Calculated properties

| Compound | Space group | System | Theory | Remark | Result | lab value |
|---|---|---|---|---|---|---|
| SrSeO4 | I41/a | -2.25% biaxial strain in the (001) plane | r²SCAN+D4 | - | volume 13.4 Å³ per atom | unstrained SrSeO4 (P21/c): volume = 14.52 Å³/atom (diffraction) |
| monoclinic AlNbO4 | C2/m, No. 12 | (001) in-plane biaxial strain of +2% | r2SCAN | - | lowest optical phonon at the zone centre (negative if imaginary) 109.7 cm⁻¹; mean electronic relative permittivity 3.920; long-wavelength refractive index (mean over directions) 1.980 | - |
| Si3C | P3m1, No. 156 | P = 12 GPa | LDA | - | density of states within about 0.4 eV of the Fermi level 0.315 states/eV per atom | - |
| PbZn3O4 | P-4m2 | - | HSE06 | - | volume 13.9 Å³ per atom | - |
| CdHgZn4Te6 | P3m1, No. 156 | - | Stillinger-Weber (force field) | - | shear modulus (Hill average) 19.39 GPa; Young's modulus (Hill average) 51.45 GPa; elastic constant C11 81.65 GPa; elastic constant C12 38.42 GPa; elastic constant C13 32.90 GPa; elastic constant C33 74.76 GPa | - |
| NiAs-type RhBi | - | - | PET-OMAD-S (machine-learned potential) | - | elastic constant C44 66.85 GPa; Poisson's ratio (Hill average) 0.347; longitudinal speed of sound in a polycrystal 3.817 km/s; transverse speed of sound in a polycrystal 1.848 km/s; elastic Debye temperature 225.7 K | - |
| Cs4Pt2S2TeSe | Cm | at 2 GPa | r2SCAN | - | longest distance from Se to its first shell of neighbours 2.487 Å; change in volume -5.885 % | - |
| LuO2 | P-1, No. 2 | - | HSE06 | - | volume 12.8 Å³ per atom | - |
| TiIrP | P-62m, No. 189 | - | PBEsol | - | lowest optical phonon at the zone centre (negative if imaginary) 69.01 cm⁻¹ | - |
| Ca2Pd3Si | R-3m, No. 166 | - | SevenNet-0 (machine-learned potential) | - | volume 18.6 Å³ per atom | - |
| Na6Al2As3P | Cm, No. 8 | - | PET-OMAD-S+D3(BJ) (machine-learned potential) | doubtful: it relaxed to a cell whose proportions differ from the given one's by over 8% | energy of formation -0.50 eV per atom | - |
| orthorhombic YInO3 | - | (010) in-plane biaxial strain of -1.6% | PBEsol | - | calculated band gap 2.82 eV | unstrained YInO3 (P63cm): band gap = 3.8 eV (powder, diffuse reflectance edge) |
| HfZrCSb | P-6m2 | - | r2SCAN | - | resistivity at 300 K 26.6 μΩ cm | - |
| TaNb2Mo5 | I4/mmm, No. 139 | - | PBEsol | - | energy of formation -0.12 eV per atom | - |
| Ca2Li3 | P-3m1 | - | LDA | doubtful: it includes the strain energy of another functional's geometry | energy of formation 0.13 eV per atom | - |
| Na2H2S | C2/c, No. 15 | - | r2SCAN | - | volume 14.6 Å³ per atom | - |
| MgZnSe2 | P3m1, No. 156 | uniaxially strained by -3% along [0001] | PBEsol on HSE06 bands + spin-orbit coupling | - | electron mobility at 300 K (mean over directions) 408.5 cm²/(V s); electron mobility at 300 K (along the stress) 344.0 cm²/(V s); electron mobility at 300 K (across the stress, on average) 440.8 cm²/(V s); hole mobility at 300 K (mean over directions) 42.30 cm²/(V s); hole mobility at 300 K (along the stress) 72.23 cm²/(V s); hole mobility at 300 K (across the stress, on average) 27.33 cm²/(V s) | - |
| Ru4Al3Sn | Im-3m, No. 229 | - | rMS-RPBEl | - | density of states within about 0.4 eV of the Fermi level 0.683 states/eV per atom | - |
| InAl3P2Sb2 | Cm, No. 8 | (001) in-plane biaxial strain of +2% | r2SCAN | without LO-TO splitting | top optical phonon 406 cm⁻¹ | - |
| In2GaAlAs2P2 | Cm, No. 8 | - | rev-vdW-DF2 | - | calculated band gap 0.59 eV | - |
| Cd4SSeTe2 | P-42m, No. 111 | under +6.75% shear between [001] and [100] | r2SCAN | - | energy relative to the unstrained cell 8.940 meV/atom; shear stress 1.379 GPa | - |
| MnPt2Ga | Fm-3m, No. 225 | - | rSCAN | - | net moment 1.10 μB per atom | - |
| Ba3In2O6 | I4/mmm | +2% uniaxial strain along [110] | r²SCAN50 | - | calculated band gap 5.04 eV | unstrained Ba3In2O6 (tetragonal, I4/mmm): band gap = 2.8 eV (powder) |
| AgMg5 | P-62m, No. 189 | - | rVV10 | - | volume 20.8 Å³ per atom | - |
| As4O2S2TeSe | Cm, No. 8 | - | r²SCAN+D3(BJ) | - | energy of formation -0.42 eV per atom | - |
| Y2InSi | Amm2, No. 38 | - | MS1 | - | volume 25.1 Å³ per atom | - |
| PbSn | R-3m | -3% uniaxial strain along [1-100] | HSE06 | - | calculated band gap 0.00 eV | - |
| MgAgF4 | I4/mcm, No. 140 | - | PBEsol | without LO-TO splitting | top optical phonon 462 cm⁻¹ | - |
| C54 TiGe2 | Fddd | -1.5% uniaxial strain along [001], other dimensions held | PBEsol | - | lowest optical phonon at the zone centre (negative if imaginary) 95.65 cm⁻¹ | - |
| Hg4Se3Te | R3m, No. 160 | (11-20) in-plane biaxial strain of -2.4% | r2SCAN | - | energy relative to the unstrained cell 7.587 meV/atom; mean in-plane stress, positive in tension -1.648 GPa | - |
| PbO | Pnma, No. 62 | P = 2 GPa | rVV10 | without LO-TO splitting | top optical phonon 473 cm⁻¹ | - |
| Sc3Pd2Ni | P4/mmm, No. 123 | - | r2SCAN | - | density of states within about 0.2 eV of the Fermi level 0.577 states/eV per atom | - |